NaZnHBr2 (Pmmm), at 5 GPa by vdW-DF => computed band gap 1.77 eV
ordered Si0.5Ge2.5N4 (Pm, No. 6) by PET-OMAD-S (machine-learned potential) => volume 12.0 Å³ per atom
cubic Sr2NiWO6 (Fm-3m) by PBEsol => largest spin moment on one atom 1.573 μB [lab value: Sr2NiWO6 (I4/m): ordered moment = 1.9 μB (for Ni, give or take 0.2, at 1.5 K, by neutron diffraction, on a powder)]
ZrW5N6 (P-31m, No. 162), -1% uniaxial strain along [1-100] by PBE => mean transverse strain 0.295 %
HfWCN (P3m1, No. 156), +1% uniaxial strain along [0001] by PBEsol => volume 11.1 Å³ per atom
ordered Sn0.5Ge0.25Si0.25O2 (Cmm2, No. 35) by PBEsol => lowest optical phonon at the zone centre (negative if imaginary) 131.7 cm⁻¹, mean electronic relative permittivity 4.329
Zr3Si3N8 (P-6, No. 174) by PBEsol => computed band gap 2.05 eV
TaVSe5 (I4mm, No. 107), on the lattice of TaNbSe5 by PBEsol => mean distance to the nearest neighbour 2.401 Å, mean distance from the V site to its 5 nearest neighbours 2.413 Å
NaSn3 (Pm-3m, No. 221), +2.4% uniaxial strain along [001], other dimensions held by PW91 => computed band gap 0.00 eV
Ta2Nb5VN8 (P3m1, No. 156) by PET-MAD-S 1.6 (machine-learned potential) => bulk modulus 226 GPa
Hf3NbO8 (P-4m2, No. 115), +1.6% biaxial strain in the (110) plane, other dimensions held by r²SCAN => energy relative to the unstrained cell 7.354 meV/atom, mean in-plane stress, positive in tension 6.904 GPa
Mg3CdS4 (P-43m) by PBEsol => computed band gap 2.62 eV